Simulation summary

Within GGA-PBE, Ru3Fe2Ge2Si (space group Pbam) is found to have a volume of 13 Å3/atom.

As2 In3 P1 (space group #44) was studied in GGA-PBE, where its volume equals 28 Å3/atom.

Li2 Zn1 (space group #160) was studied in rev-vdW-DF2, where its volume equals 17 Å3/atom.

C1 N3 Zr4 (space group #221) (P = 7.5 GPa) was studied in GGA-PBEsol, where its volume equals 12 Å3/atom.

ordered CoGe0.25Si0.75 (space group #4) (+1% [001] uniaxial strain) was studied in PET-OMat-S (machine-learned potential), where its volume equals 11 Å3/atom.

Cd2 Hg6 S1 Se1 Te6 (space group #160) was studied in GGA-PBEsol, where its volume equals 33 Å3/atom.

Within GGA-PBEsol, C1 O2 (space group #5) (-3% biaxial strain parallel to (001)) is found to have a volume of 9 Å3/atom. Experiment gives unstrained C1 O2 (Pa-3) a volume of 14.82 Å³/atom (150 K, diffraction).

ordered Ge0.25Si0.75 (space group #156) (-3% biaxial strain parallel to (0001)) was studied in r²SCAN, where its volume equals 20 Å3/atom.